First-principles data

crystal  space group  case  method  remark  result  lab value
θ-Al2O3  C2/m  -0.5% uniaxial strain along [010]  PBEsol  without LO-TO splitting  maximum zone-center phonon frequency (no LO-TO splitting) 818 cm⁻¹  unstrained Al2O3 (corundum, R-3c): highest zone-centre phonon = 751 cm⁻¹ (ceramic, Raman backscattering)
Mg3NiO4  Pm-3m  +3% uniaxial strain along [110], other dimensions held  DD-RSH-CAM  -  calculated Eg 6.02 eV  -
Ca2LaTaO6  R-3  -  LDA  doubtful: it includes the strain energy of another functional's geometry  ΔEf -3.48 eV per atom  -
K3 O1 Rb3 Se2  Fmm2  -  WC  -  reciprocal of the direction-averaged inverse hole effective mass 0.712 m₀  -
Hf1 O8 Si2 Sn1  C2/m  with the lattice vectors of SnGeSi2O8  HSE06  -  calculated minimum direct energy gap 5.502 eV  -
Ba4AsP11  P1  -  HSE06  -  ΔEf -0.77 eV per atom  -
La-Co-Al compound LaCo2Al  R-3m  -  PBEsol  doubtful: it relaxed to a cell whose proportions differ from the given one's by over 8%  density of electronic states g(E) within roughly 0.2 eV on either side of the Fermi level 1.027 states/eV per atom; Fermi-surface average of vF 2.421 10⁵ m/s; near-EF spin polarization -32.11 %; Hill shear modulus 39.06 GPa; Hill-averaged Young's modulus 102.5 GPa; C11 179.2 GPa  -
Y-Hg-Al-In compound Y6Hg2AlIn3  I4mm  -  LDA  -  density of electronic states g(E) within roughly 0.4 eV on either side of the Fermi level 0.692 states/eV per atom  -
rubidium gold chloride Rb2AuCl  R3m  -  PET-OMat-S (machine-learned potential)  -  Hill shear modulus 4.83 GPa; Hill-averaged Young's modulus 12.64 GPa; C11 15.32 GPa; C12 7.61 GPa; C13 7.89 GPa; C33 23.17 GPa  -
vanadium molybdenum arsenide VMoAs2  P-3m1  -  MACE-MPA-0 (machine-learned potential)  -  C44 173.2 GPa; ν_VRH 0.228; vL (polycrystal) 6.348 km/s; isotropic aggregate VS 3.768 km/s; θD from elastic constants 496.7 K  -
γ'-MoC  P63/mmc  at 12 GPa  HSE06  without LO-TO splitting  maximum zone-center phonon frequency (no LO-TO splitting) 760 cm⁻¹  -
Ti-Re-Mo compound TiRe2Mo  Fm-3m  -  HSE06  -  calculated Eg 0.00 eV  -
H2 I1 K1 S1  Pmma  -  mBEEF  -  electron effective mass 0.47 m₀  -
silver gold bismuth oxide AgAuBi2O4  C2/m  -  r2SCAN  -  density ρ 9.011 g/cm^3; average nearest-neighbor distance 2.072 Å; lattice constant a 12.27 Å; b 3.544 Å; unit-cell parameter c 6.745 Å; β (conventional cell) 98.65 °  -
ScGa2AlN4  I-4  -  r2SCAN+rVV10  -  electron effective mass 0.39 m₀  -
InZnGaAl2  I4mm  -  SCAN  -  calculated Eg 0.00 eV  -